Calculated properties

compound & symmetry & system & lab value & functional & remark & result \\
\hline
rhombohedral ordered In$_{0.5}$Ga$_{0.5}$S$_{0.5}$Se$_{0.5}$ & R3m & - & - & LDA & - & V/N 24.1 Å³/atom \\
monoclinic ordered Hf$_{0.25}$Ti$_{0.75}$N & C2/m & (100) biaxial strain, ε = -1% & - & r²SCAN & - & maximum first-shell bond length around nitrogen 2.207 Å; ε$_{zz}$ (z normal to the (100) plane) 0.723 % \\
orthorhombic NaTaO$_{3}$ (sodium tantalate) & Cmcm & - & NaTaO3 (perovskite, Pnma): band gap 4.0 eV (powder, solid-state synthesis at 850 °C) & HSE06@PBE & - & calculated energy gap 5.68 eV \\
cubic Pb$_{3}$GeSe$_{4}$ & Pm$\bar{3}$m & - & - & PET-MAD-S 1.6 (machine-learned potential) & - & VRH shear modulus G 24.98 GPa; isotropic Young's modulus in the Voigt–Reuss–Hill (VRH) scheme 64.33 GPa; elastic stiffness c11 120.7 GPa; elastic stiffness c12 15.35 GPa; elastic stiffness c44 14.38 GPa; Poisson's ratio ν$_{H}$ in the Hill approximation 0.287 \\
trigonal Co$_{9}$TiTa$_{2}$ & P$\bar{3}$m1 & -1.2% uniaxial deformation along [0001] & - & SevenNet-l3i5 (machine-learned potential) & - & V/N 11.9 Å³/atom \\
Al4P3As & Amm2 & - & - & PET-OMat-S (machine-learned potential) & - & bulk modulus B$_{0}$ 79 GPa \\
tetragonal ZnPd$_{2}$Ti & P4/mmm & (001) biaxial strain, ε = +3% & - & RPBE & - & V/N 16.3 Å³/atom \\
rhombohedral SnV$_{3}$Mg & R$\bar{3}$m & - & - & GGA-PBE & - & lattice parameter a 5.432 Å; cell length c 20.68 Å \\
monoclinic ZrCl$_{4}$ (zirconium tetrachloride) & P2/c & - & density 2.8 g/cm³ (specific gravity), a = 6.361, b = 7.407, c = 6.256 Å (X-ray diffraction, on the paper's own axes) & PBE+D3(BJ) & - & ρ$_{calc}$ 2.841 g/cm3; lattice parameter a 6.298 Å; lattice parameter b 7.373 Å; cell length c 6.194 Å; β (conventional cell) 108.7 degrees; average Zr-site bond length (6 nearest neighbors) 2.497 Å \\
monoclinic CdLi$_{2}$SiO$_{4}$ & C2/m & (001) biaxial strain, ε = -2.4% & unstrained CdLi2SiO4 (Pnma): volume 11.11 Å³/atom (diffraction) & GGA-PBE & - & V/N 9.7 Å³/atom \\
cubic Ge$_{3}$N$_{4}$ (germanium nitride) & I$\bar{4}$3d & - & - & GGA-PBEsol & doubtful & hole eff. mass (directional harmonic avg.) 1.536 m_0 \\
cubic ordered Ba$_{0.75}$Ca$_{0.25}$ & Fm$\bar{3}$m & - & - & LDA & doubtful & mean carrier speed at the Fermi energy 2.109 10⁵ m/s \\
Zn2SSe & Cm & - & - & r²SCAN & - & enthalpy of formation -0.90 eV per atom \\
GaFeO3 & R-3 & - & - & GGA-PBE & - & V/N 10.3 Å³/atom \\
vacancy-ordered double perovskite cesium hexachlorostannate & - & - & - & r²SCAN & - & electron effective mass 0.61 m_0 \\
trigonal Sn$_{2}$TiS$_{4}$Se$_{2}$ & P$\bar{3}$m1 & - & - & PET-MAD-S 1.6+D3(BJ) (machine-learned potential) & - & VRH shear modulus G 22.85 GPa; isotropic Young's modulus in the Voigt–Reuss–Hill (VRH) scheme 57.08 GPa; elastic stiffness c11 124.8 GPa; elastic stiffness c12 35.67 GPa; elastic stiffness c13 11.56 GPa; elastic stiffness c33 38.21 GPa \\
ScBi2AlO6 & R3 & - & - & GGA-PBEsol & - & hole eff. mass (directional harmonic avg.) 1.010 m_0 \\
graphite (carbon) & P6$_{3}$/mmc & - & volume 8.82 Å³/atom (diffraction) & LDA & - & V/N 8.5 Å³/atom \\
HfSSe & - & sheet, +1.6% uniaxial strain along a shortest lattice vector & - & SevenNet-0 (machine-learned potential) & - & lowest zone-center optical phonon frequency (negative if imaginary) 51.25 1/cm \\
orthorhombic ordered W$_{0.75}$Mo$_{0.25}$S$_{2}$ & Pmm2 & - & W0.75Mo0.25S2 (alloy, P63/mmc): band gap 2.27 eV (1 layer, 300 K, scanning tunnelling spectroscopy) & HSE & - & calculated minimum direct energy gap 1.997 eV \\
wurtzite gallium phosphide & P6$_{3}$mc & -1.2% uniaxial deformation along [11$\bar{2}$0] & GaP (wurtzite, P63mc): band gap 2.13 eV (nanostructure, 4 K) & GW (G0W0 from PBEsol) & - & calculated energy gap 2.01 eV \\
ilmenite potassium metaantimonate & - & strained +2.25% in shear between [0001] and [11$\bar{2}$0] & - & MACE-MPA-0 (machine-learned potential) & - & E(ε) − E(0) 0.566 meV/atom; shear stress 0.507 GPa \\
Zn3S2Te & I-4m2 & -4.5% biaxial strain in the (001) plane, other dimensions held & - & SevenNet-0 (machine-learned potential) & - & E(ε) − E(0) 42.95 meV/atom; avg. in-plane stress (+ = tension) -7.161 GPa \\
stannite-type copper zinc germanium selenide & - & (001) biaxial strain, ε = +2% & unstrained Cu2ZnGeSe4 (I-42m): volume 21.73 Å³/atom (diffraction) & LDA & - & V/N 21.0 Å³/atom \\